Computed values

S7 Sn4 Te1 [P3m1, No. 156], biaxially strained by -1.5% in the (0001) plane / r²SCAN+D3(BJ) / unit-cell parameter a 3.649 angstrom / lattice parameter c 24.53 angstrom / density 4.854 g/cc / ⟨d_NN⟩ 2.592 angstrom / shortest bond length from Te to its first coordination sphere 2.877 angstrom / largest Te–ligand distance in the first coordination shell 2.877 angstrom
cubic LaAlO3 [Pm-3m] / GW (G0W0@PBE) / calculated energy band gap 4.65 eV [observed: LaAlO3 (perovskite): band gap = 5.6 eV (d-state bandgap)]
Au1 Sb2 [Fm-3m, No. 225] / DFT-PBEsol / density 9.414 g/cc / ⟨d_NN⟩ 2.933 angstrom / unit-cell parameter a 6.774 angstrom / Sb-site bond length averaged over the 4 nearest neighbours 2.933 angstrom [observed: a = 6.656 Å (diffraction); Au1 Sb2 (cubic, Pa-3): density = 9.98 g/cm³]
Ge1 Sn1 [Pmm2, No. 25], ε_[010] = -2%, uniaxial / DFT-PBE / volume 29.6 Å3/atom